Within GGA-PBEsol, ordered GaSb0.25As0.75 (P-43m, #215) is found to have a bulk modulus of 63 GPa.
Within PET-OMat-S (machine-learned potential), RuNiAl4 (I4/mmm) (-1.5% biaxial strain in the (001) plane, other dimensions held) is found to have an energy relative to the unstrained cell of 6.566 meV/atom and a mean in-plane stress, positive in tension of -4.467 GPa.
ordered W0.5Mo0.5O3 (P4/nmm, #129) (pressure: 5 GPa) was studied in GGA-PBE (remark: doubtful: the gap is so narrow that the bands may be inverted), where its hole mass (harmonic mean over directions) equals 1.563 m_e.
Within LDA (VWN), GaAlAs2 (P3m1) is found to have a theoretical smallest direct gap of 0.581 eV.
Within r²SCAN, TaSnS2 (P6_3/mmc, #194) ((0001) in-plane biaxial strain of +2%) is found to have a density of states within about 0.2 eV of the Fermi level of 0.295 states/eV per atom, an energy relative to the unstrained cell of 10.09 meV/atom and a mean in-plane stress, positive in tension of 3.752 GPa.
HfSiO4 (P2) (+3% shear strain between [001] and [010]) was studied in GGA-PBEsol (remark: doubtful), where its hole mass (harmonic mean over directions) equals 2.304 m_e.
Within GGA-PBE, CdPtCl6 (R-3, #148) is found to have a volume of 23.1 Å³/atom.
CaMnS3 (P6_3mc, #186) was studied in GGA-PBE, where its net magnetic moment equals 0.59 μB/atom.
InGaN2 (P-4m2) (-1% biaxial strain in the (001) plane) was studied in GGA-PBEsol, where its lowest optical phonon at the zone centre (negative if imaginary) equals 143.7 cm⁻¹.
Within GGA-PBEsol, chalcopyrite CuBS2 ((001) in-plane biaxial strain of -2.4%) (remark: without LO-TO splitting) is found to have a highest zone-center phonon frequency of 668 cm-1.
Within PET-OMat-S (machine-learned potential), ordered In0.75Ga0.25Sb (P-43m, #215) is found to have a volume of 34.9 Å³/atom.
As measured, CsCl (Pm-3m) has a highest zone-centre phonon of 101 cm⁻¹ (film, far-infrared transmission). Within PET-OMat-S (machine-learned potential), B2 caesium chloride (remark: without LO-TO splitting) is found to have a highest zone-center phonon frequency of 74 cm-1.
Within r²SCAN, BiAlO3 (P6_3/mmc, #194) (same cell size and shape as LuAlO3) is found to have a mean electron effective mass of 0.28 m_e.
Fe5Co3Ni2 (Cmmm, #65) ((001) in-plane biaxial strain of +2%) was studied in GGA-PBEsol, where its lattice constant a equals 3.634 Å, its lattice constant b equals 18.24 Å, its lattice constant c equals 3.272 Å, its density equals 8.780 g/cm³, its mean distance to the nearest neighbour equals 2.441 Å and its shortest distance from Co to its first shell of neighbours equals 2.434 Å.
HfNF (F-43m, #216) was studied in GGA-PBE, where its volume equals 11.6 Å³/atom.
Sn2ScTaO6 (P4/mmm, #123) was studied in SevenNet-0 (machine-learned potential) (remark: without LO-TO splitting), where its highest zone-center phonon frequency equals 739 cm-1.
Within MACE-MPA-0 (machine-learned potential), In3GaSb2As2 (P3m1) is found to have a bulk modulus of 45 GPa.
Experiment gives In2Te3 (F-43m) a formation enthalpy of -191.6 kJ/mol (298.15 K). Bi2Te3-type indium sesquitelluride was studied in PBE+D3(BJ), where its formation energy equals -0.25 eV/atom.
Ti5SiN8 (R-3m, #166) was studied in GGA-PBE, where its formation energy equals -1.20 eV/atom.
Within GGA-PBEsol, a 2D sheet of tungsten(IV) sulfide (+3% in-plane biaxial strain) is found to have a mean distance to the nearest neighbour of 2.420 Å, a height between the outermost atoms of 3.071 Å, a shortest distance from W to its first shell of neighbours of 2.420 Å and a longest distance from W to its first shell of neighbours of 2.420 Å.
Within GGA-PBE, BaZrTe3 (P6_3/mmc, #194) (remark: without LO-TO splitting) is found to have a highest zone-center phonon frequency of 227 cm-1.
L10 TiGa (P4/mmm, #123) ((001) in-plane biaxial strain of -1.2%) was studied in GGA-PBEsol, where its volume equals 14.9 Å³/atom.
Fe9Cu3C5 (P-62m, #189) was studied in GGA-PBE, where its largest spin moment on one atom equals 1.440 μB.
Within GGA-PBEsol, TiVO4 (Pc) (-1.5% uniaxial strain along [010]) is found to have a density of states within about 0.4 eV of the Fermi level of 0.377 states/eV per atom, a spin polarisation near the Fermi level of 82.71 %, a largest spin moment on one atom of 0.714 μB, an energy relative to the unstrained cell of 0.976 meV/atom and a uniaxial stress, positive in tension of -2.031 GPa.
Within GGA-PBE, a 2D sheet of SnMgO2 is found to have a theoretical smallest direct gap of 2.314 eV.
Within GGA-PBE, ordered AlIn0.5Ga0.5O3 (P-3m1, #164) ((0001) in-plane biaxial strain of +0.8%) is found to have an energy relative to the unstrained cell of 1.406 meV/atom and a mean in-plane stress, positive in tension of 2.891 GPa.
Within GGA-PBEsol, CsPbCl2Br (P4/mmm, #123) is found to have an elastic Debye temperature of 147.6 K.
PbCdTe2 (R3m, #160) was studied in LDA, where its density equals 6.239 g/cm³, its mean distance to the nearest neighbour equals 2.850 Å, its lattice constant a equals 4.542 Å, its lattice constant c equals 25.70 Å and its mean distance from the Te site to its first shell of neighbours equals 2.889 Å.
Within MACE-MPA-0 (machine-learned potential), Mg3BIn (Pm-3m) is found to have a bulk modulus of 56 GPa.
ordered InTe0.5S0.5 (Fmmm, #69) ([100]–[010] shear strain: +1.2%) was studied in LDA, where its mean distance to the nearest neighbour equals 2.775 Å, its shortest distance from Te to its first shell of neighbours equals 2.790 Å and its longest distance from Te to its first shell of neighbours equals 2.791 Å.
Within GGA-PBEsol, BaSrMgO3 (Imm2, #44) is found to have a hole mass (harmonic mean over directions) of 1.062 m_e.
When unstrained SnO2 (P42/mnm) is measured, the static permittivity is 9 (ceramic). tin(IV) oxide (P6_3mc, #186) ((0001) in-plane biaxial strain of +3%) was studied in PBE+D3(BJ) (remark: doubtful), where its static dielectric constant equals 10.8.